Computed values

* TaZrHfTiSe$_{8}$ (space group Cm), at 4 GPa: BEEF-vdW volume per atom 22.4 Å^3/atom
* TiHfYKO$_{6}$ (space group F$\bar{4}$3m), at 8 GPa: HSE06 calculated direct gap E$_{g}$,dir 3.898 eV, hole eff. mass (directional harmonic avg.) 1.162 m0
* CrSrO$_{2}$ (space group P4/mmm), +1% biaxial strain in the (100) plane: HSE06 c-axis length 3.467 Å, mass per unit volume 5.126 g cm⁻³, avg. NN distance r$_{NN}$ 2.158 Å, shortest Cr–neighbor distance in the first coordination shell 1.988 Å, longest Cr bond length in the first coordination shell 2.017 Å, ε$_{⊥}$ (normal to the (100) plane) -0.415 %
* Co$_{6}$FeMn (space group I4/mmm): HSE06 calculated E$_{gap}$ 0.00 eV
* NbTaN$_{2}$ (space group Imm2), -2% biaxial strain in the (001) plane: PBEsol (remark: doubtful: the gap is so narrow that the bands may be inverted) effective mass of electrons 0.40 m0
* Cd$_{3}$PbSeTe$_{3}$ (space group Pmm2), +0.5% biaxial strain in the (001) plane: HSE06 calculated direct gap E$_{g}$,dir 2.213 eV, total energy per atom referenced to zero strain 0.116 meV per atom, mean in-plane stress σ$_{∥}$ (positive = tensile) 0.152 GPa
* Na2OsCl6 (space group R-3), -1.5% biaxial strain in the (0001) plane: PBEsol max. atomic spin moment m$_{s}$ 1.459 μ_B
* C$_{6}$H$_{14}$As$_{4}$O$_{4}$Te$_{2}$ (space group P$\bar{1}$): rVV10 enthalpy of formation -0.06 eV per atom
* MgLi$_{3}$O (space group Pm$\bar{3}$m): MACE-MPA-0 (machine-learned potential) minimum optical phonon frequency ω$_{min}$ at the Γ point (imaginary modes negative) 117.5 1/cm
* C14H16N2O6 (space group P-1), at 4 GPa: HSE06+D3(BJ) volume per atom 7.4 Å^3/atom [experiment: C14H16N2O6 (P-1) at ambient pressure: volume 9.51 Å³/atom (298 K, diffraction)]
* Ni$_{4}$Ru (space group Immm): PBEsol volume per atom 11.0 Å^3/atom
* PtTiNb2S8 (space group P3m1), at 4.5 GPa: r²SCAN+D3(BJ) density of states N(E) averaged over approximately E$_{F}$ ± 0.4 eV 0.355 states/eV per atom
* Na3SbCo2O6 (space group C2/m), spins up-up-down: PBEsol total magnetic moment per atom 0.17 μB per atom
* Ta2Co (space group I4/mcm): r2SCAN (remark: doubtful: the average over energy may be far from the value at the Fermi level itself, and can even change the other way) density of states N(E) averaged over approximately E$_{F}$ ± 0.2 eV 0.829 states/eV per atom
* Sc2TiO5 (space group Cmcm), +0.8% biaxial strain in the (001) plane: HSE06 calculated E$_{gap}$ 4.85 eV
* GaSnBi (space group I4mm), +1% biaxial strain in the (100) plane: PBEsol volume per atom 25.1 Å^3/atom